With GGA-PBE, we obtain for NiCo2Ag (P4mm) a cell volume per atom of 12.6 Å³ per atom.
With SevenNet-0 (machine-learned potential), we obtain for YBa2Cu3O7 (Pmmm) (-3% biaxial strain in the (010) plane) a cell volume per atom of 13.3 Å³ per atom. When unstrained YBa2Cu3O7 (Pmmm) is measured, the volume is 13.24 Å³/atom (diffraction).
Calculations on Zn5MgO6 (Cm) ((001) in-plane biaxial strain of -1.5%) with MACE-MPA-0+D3(BJ) (machine-learned potential) yield a cell volume per atom of 12.0 Å³ per atom.
Calculations on Cu2VTi (Pmm2) with GGA-PBE yield a cell volume per atom of 13.5 Å³ per atom.
Calculations on Ru2ThGe2 (I4/mmm) with GGA-PBEsol yield a cell volume per atom of 17.8 Å³ per atom.
With rSCAN, we obtain for Ga3NP2 (P3m1) a cell volume per atom of 17.5 Å³ per atom.
Calculations on W2Li2O7 (P-1) ((001) in-plane biaxial strain of +1%) with GGA-PBEsol yield a cell volume per atom of 12.5 Å³ per atom. In the lab, unstrained W2Li2O7 (P-1) shows a volume of 12.26 Å³/atom (diffraction).
With PET-OMat-S (machine-learned potential), we obtain for GaAlIn2O6 (Cm) ((100) in-plane biaxial strain of +4.5%) a cell volume per atom of 12.8 Å³ per atom.
With SevenNet-l3i5 (machine-learned potential), we obtain for HfSi3O8 (R3m) a cell volume per atom of 20.0 Å³ per atom.
With GGA-PBEsol, we obtain for NiAgMn6 (P4/mmm) (remark: doubtful) a cell volume per atom of 11.2 Å³ per atom.
With GGA-PBE, we obtain for Ca4KAsO3 (P-6m2) a cell volume per atom of 24.5 Å³ per atom.
Calculations on ZnCd5Te6 (P3m1) ((11-20) in-plane biaxial strain of +1.5%) with PET-OMAD-S (machine-learned potential) yield a cell volume per atom of 33.7 Å³ per atom.